Simulation summary

## HfNi4S4 [I-42m], +1% biaxial strain in the (110) plane
HSE results
density of states N(E) averaged over approximately E_F ± 0.2 eV: 0.568 states/eV per atom
energy difference ΔE with respect to the unstrained lattice: 0.821 meV atom⁻¹
average in-plane normal stress (+ tensile, − compressive): 0.830 GPa

## NiAuIn [Imma]
SCAN+rVV10 results
density of states N(E) averaged over approximately E_F ± 0.2 eV: 0.455 states/eV per atom

## Ni3Co [P63/mmc]
GGA-PBEsol results
magnetic moment: 0.90 Bohr magnetons per atom
experiment: Ni3Co (alloy, Fm-3m): saturation moment per atom = 0.9625 μB (magnetic induction)

## Ba7Y3C2 [Cmmm]
HSE results
remark: doubtful: it includes the strain energy of another functional's geometry
enthalpy of formation: 0.65 eV per atom